First-principles data

Task: estimate the evGW0 result for CdSe<sub>4</sub>SnTl<sub>2</sub> (I-42m) (lattice parameters and atomic positions from r2SCAN+rVV10).
Answer: theoretical smallest direct gap 1.63 eV
Experimentally, it has a band gap of 1.32 eV (300 K, optical absorption).

Q: What does HSE06 give for MnO<sub>4</sub>Pb<sub>2</sub> (P-42<sub>1</sub>c)?
A: The average volume per atom is 15.3 Å^3/atom.
In the lab, it shows a volume of 14.98 Å³/atom (diffraction).

Task: estimate the PBE result for cubic Laves phase Al<sub>2</sub>Yb.
Answer: formation enthalpy -0.42 eV/atom

Task: estimate the r²SCAN result for Hg7InS6Cl5 (P-1).
Answer: energy of cohesion 2.17 eV/atom

Q: What does PBE0 give for Pb5S2I6 (C2/m)?
A: The theoretical smallest direct gap is 3.21 eV.
Measurements on Pb5S2I6 (C2/m) find a band gap of 1.73 eV (diffuse reflectance).

Task: estimate the BLYP result for rhombohedral InSe (remark: it relaxed far from the starting structure).
Answer: theoretical smallest direct gap 1.00 eV
Experimentally, InSe (R3m) has a smallest direct gap of 1.35 eV (rhombohedral).

Q: What does HSE06 give for Cs<sub>2</sub>Hg<sub>6</sub>S<sub>7</sub> (P4<sub>2</sub>nm) (lattice parameters and atomic positions from r2SCAN+rVV10)?
A: The theoretical smallest direct gap is 1.53 eV.
Measurements on Cs2Hg6S7 (P42nm) find a band gap of 1.61 eV.

Q: What does G₀W₀@HSE06 give for CaN<sub>2</sub>Zn<sub>2</sub> (P-3m1) (r2SCAN-optimized structure)?
A: The theoretical smallest direct gap is 2.24 eV.
As measured, it has a band gap of 1.8 eV (trigonal P-3m1, powder, 300 K, diffuse reflectance).

Q: What does revTPSS give for Ge<sub>3</sub>Mo<sub>5</sub> (P6<sub>3</sub>/mcm)?
A: The average volume per atom is 15.0 Å^3/atom.

Task: estimate the r²SCAN result for KO<sub>3</sub>Ta (Pm-3m).
Answer: static dielectric constant ε<sub>0</sub> 404.0
As measured, it has a static permittivity of 243 (cubic).

Task: estimate the r²SCAN0 result for In<sub>2</sub>S<sub>6</sub>Zn<sub>3</sub> (P3m1) (lattice parameters and atomic positions from r2SCAN+rVV10).
Answer: theoretical electronic band gap 1.57 eV
Measurements on it find a band gap of 2.74 eV (powder, diffuse reflectance).

Task: estimate the r²SCAN+D3 result for orthoferrite FeO<sub>3</sub>Yb (Pnma).
Answer: unit-cell parameter a 5.551 Å, b lattice parameter 7.511 Å and c lattice constant 5.205 Å
In the lab, it shows a = 5.557, b = 7.57, c = 5.231 Å (powder XRD, on the paper's own axes).

Task: estimate the optB86b-vdW result for zircon-type LuO<sub>4</sub>P (I4<sub>1</sub>/amd).
Answer: formation enthalpy -3.14 eV/atom
When it is measured, the formation enthalpy is -1956 kJ/mol (powder, 298.15 K, oxide-melt solution calorimetry).

Q: What does rVV10 give for AlCV<sub>2</sub> MAX phase (P6<sub>3</sub>/mmc) (remark: the same as without the splitting, since it is a metal in rVV10)?
A: The highest vibrational frequency at Γ including longitudinal-transverse optical splitting is 679 cm⁻¹.

Q: What does r²SCAN give for LiNb<sub>3</sub>O<sub>8</sub> (P2<sub>1</sub>/c)?
A: The unit-cell parameter a is 7.492 Å, the b lattice parameter is 5.025 Å, the c lattice constant is 15.329 Å and the ∠(a, c) is 107.31 °.
Experimentally, it has a = 7.456 Å (powder X-ray diffraction, on the paper's own axes).

Task: estimate the OFR2 result for FeGa3 (P42/mnm).
Answer: formation enthalpy -0.20 eV/atom
Experimentally, FeGa3 (P42/mnm) has a formation enthalpy of -99.2 kJ/mol (powder, 298 K, direct synthesis calorimetry).

Q: What does vdW-DF2 give for chalcopyrite CuFeS<sub>2</sub>?
A: The unit-cell parameter a is 5.426 Å and the c lattice constant is 10.689 Å.
In the lab, it shows a = 5.29, c = 10.422 Å (chalcopyrite, tetragonal, 300 K, powder neutron diffraction).

Task: estimate the rVV10 result for LiNiPO4 (Pnma).
Answer: unit-cell parameter a 10.111 Å, b lattice parameter 5.904 Å and c lattice constant 4.719 Å
When it is measured, a = 10.02 Å (olivine, orthorhombic Pnma, Pnma setting, on the paper's own axes).

Task: estimate the vdW-DF3-opt2 result for TmAu2 (I4/mmm).
Answer: unit-cell parameter a 3.663 Å and c lattice constant 8.913 Å
When it is measured, a = 3.644, c = 8.896 Å (diffraction).

Task: estimate the r²SCAN with independent particles and HSE06's gap result for cubic double perovskite Ba<sub>2</sub>MgO<sub>6</sub>W (r2SCAN-optimized structure).
Answer: high-frequency dielectric constant ε<sub>∞</sub> 4.35

Task: estimate the HSEsol result for O<sub>7</sub>Ti<sub>2</sub>Yb<sub>2</sub> (Fd-3m).
Answer: c<sub>33</sub> 397 GPa, c<sub>44</sub> 112 GPa and c<sub>66</sub> 112 GPa

Q: What does SCAN give for CsCl-type CsBr (Pm-3m)?
A: The compression modulus is 16 GPa.
When it is measured, the bulk modulus is 15.5 GPa (CsCl type, mean cation polyhedral modulus, equals crystal's by symmetry).

Task: estimate the RPBE result for H-phase AlNTi<sub>2</sub>.
Answer: speed of sound for longitudinal waves 8.45 km/s, transverse sound velocity v<sub>t</sub> 5.21 km/s and Debye temperature T<sub>D</sub> 718 K
Experimentally, it has a longitudinal speed of sound of 8553 m/s (211 MAX phase), a transverse speed of sound of 5.328 km/s (211 MAX phase) and a Debye temperature of 761 K (211 MAX phase, calorimetric).

Q: What does rVV10 give for HoVO4 (I41/amd)?
A: The G<sub>iso</sub> is 51.4 GPa, the E<sub>iso</sub> is 137 GPa, the ν (polycrystalline) is 0.335, the c<sub>11</sub> is 255 GPa, the c<sub>12</sub> is 50.0 GPa and the c<sub>13</sub> is 85.7 GPa.
As measured, it has a C11 of 246.4 GPa.

Q: What does revTPSS give for orthorhombic PdS<sub>2</sub>?
A: The unit-cell parameter a is 5.456 Å, the b lattice parameter is 5.554 Å and the c lattice constant is 7.814 Å.
In experiments on PdS2 (Pbca), a = 5.46, b = 5.541, c = 7.531 Å (diffraction, on the paper's own axes).

Q: What does PBE0 give for Ge<sub>3</sub>La<sub>5</sub> (P6<sub>3</sub>/mcm)?
A: The m<sub>spin</sub>(La) is 0.11 μB.

Q: What does r²SCAN+D4 give for CoS<sub>2</sub> (Pa-3)?
A: The net magnetization is 0.33 μ_B/atom.
In experiments on it, the saturation moment per atom is 0.27 μB (pyrite).

Q: What does PBE+D3 give for tetragonal BaMoO<sub>4</sub> (remark: the highest of several in any direction)?
A: The zone-centre longitudinal optic mode frequency is 888 cm⁻¹.

Q: What does optB86b-vdW give for anatase O<sub>2</sub>Ti (I4<sub>1</sub>/amd)?
A: The formation enthalpy is -3.23 eV/atom.
Measurements on it find a formation enthalpy of -938.7 kJ/mol, or -3.243 eV/atom (anatase, 298 K).

Task: estimate the BLYP result for Mn3Al2Si3O12 (Ia-3d).
Answer: unit-cell parameter a 11.825 Å
In the lab, it shows a = 11.62 Å (spessartine).

Task: estimate the PBE0 result for rock-salt BaTe (Fm-3m).
Answer: theoretical smallest direct gap 3.40 eV

Q: What does AM05 give for Cs3As (P63cm)?
A: The average volume per atom is 48.0 Å^3/atom.
In the lab, it shows a volume of 46.77 Å³/atom (293 K, diffraction).